Calculated properties

We ran N12 on Al5N2PAs2 in R3m, no. 160 (at p = 8 GPa) and found that its volume is 15.1 Å³/atom.

We ran DFT-r2SCAN on AlBiS2 in C2/c, no. 15 and found that its volume is 22.0 Å³/atom.

When Sn2Ge4SiC in Fmm2, no. 42 (+1.6% uniaxial strain parallel to [001]) is calculated with vdW-DF2, the volume is 25.1 Å³/atom.

We ran DFT-PBEsol on LaPtZn2 in R3m, no. 160 and found that its volume is 20.6 Å³/atom.

When baddeleyite-type TaNO (-1% (001) biaxial strain) is calculated with DFT-PBEsol, the volume is 10.4 Å³/atom. Experiment gives unstrained TaNO (P21/c) a volume of 10.76 Å³/atom (diffraction).

We ran DFT-HSE06 on Mo3RuCN in C2 and found that its volume is 11.7 Å³/atom.

When WMoRhCu in Pmmm, no. 47 is calculated with GAM, the volume is 14.5 Å³/atom.

We ran r2SCAN+rVV10 on Zn2Pb2AsP2Sb in C2 and found that its volume is 26.3 Å³/atom.

We ran DFT (LDA) on Ni2Ga2Sn in P-3m1, no. 164 and found that its volume is 14.6 Å³/atom.

When WTi in P42/mmc is calculated with r2SCAN+SOC, the volume is 16.3 Å³/atom.

When CdSc3N in Pm-3m, no. 221 is calculated with BLYP, the volume is 18.4 Å³/atom.

We ran SCAN on ScPtAs in F-43m, no. 216 and found that its volume is 18.8 Å³/atom.

We ran EAM (force field) on TiAg in Pmma (-2.4% biaxial strain in the (010) plane) and found that its volume is 17.4 Å³/atom. When unstrained TiAg (P4/mmm) is measured, the volume is 17.17 Å³/atom (diffraction).

When SnCl4 in C2/c, no. 15 (at p = 3 GPa) is calculated with r2SCAN+D3(BJ), the volume is 25.0 Å³/atom.

We ran DFT (LDA) on HfAuMg2 in F-43m and found that its volume is 18.2 Å³/atom.

When CO2 in R-3m, no. 166 (at p = 6 GPa) is calculated with r2SCAN+D3(BJ), the volume is 10.8 Å³/atom. In the lab, CO2 (Pa-3) at ambient pressure shows a volume of 14.82 Å³/atom (150 K, diffraction).